formula	symmetry	system	functional	calculated direct gap E_g,dir [eV]	lab value
vacancy-ordered double perovskite Rb2SnCl6	Fm-3m	-1.5% uniaxial strain along [110]	AM05	2.255	unstrained Rb2SnCl6 (Fm-3m): optical gap 4.42 eV (powder, diffuse reflectance)